formula & symmetry & system & method & remark & result & experiment \\
\hline
Hf₂CoAu & P2₁/m & (100) surface, d_slab = 10.0 Å & HISS & doubtful: it includes the strain energy of another functional's geometry & specific surface energy 1.88 J/m^2 & - \\
Ba₃Sr₃Mg₃Zn₂HgN₃ & Pmmm & - & GGA-PBEsol & - & polycrystalline longitudinal sound velocity 3.920 km/s; polycrystalline transverse sound velocity 2.252 km/s; Debye temperature from elastic constants 254.4 K & - \\
RuCu₄Al₁₀ & I4/mmm & Sn-on-Al substitution (site 1 of 3), substituted fraction x = 1/20 & optB88-vdW & doubtful: it includes the strain energy of another functional's geometry & energy of substitution 0.69 eV & - \\
Ag₂CuIn₄ & C2/m & (001) surface, d_slab = 10.8 Å & HSE & doubtful: it includes the strain energy of another functional's geometry & specific surface energy 0.63 J/m^2 & - \\
Ru₃CoAl₄ & I4/mmm & (100) surface, d_slab = 8.3 Å & r²SCAN & - & mean nearest-neighbour distance 2.518 angstrom; film thickness t from the outermost nuclear positions 6.284 angstrom; minimum interatomic distance 2.467 angstrom & - \\
CaSnO3 & Cmcm & - & GGA-PBEsol & - & calculated band gap 2.57 eV & CaSnO3 (Pnma): band gap = 4.4 eV (powder, diffuse reflectance) \\
Ba3FeBi2O9 & P-3m1 & neutral O vacancy (next to 1 Fe), 30-atom cell & r²SCAN & - & average displacement of first-nearest-neighbor atoms away from the defect site -0.010 angstrom; maximum host-atom displacement 0.512 angstrom & - \\
Pd2Pt6In & Imm2 & - & r²SCAN & - & E_form -0.23 eV atom⁻¹ & - \\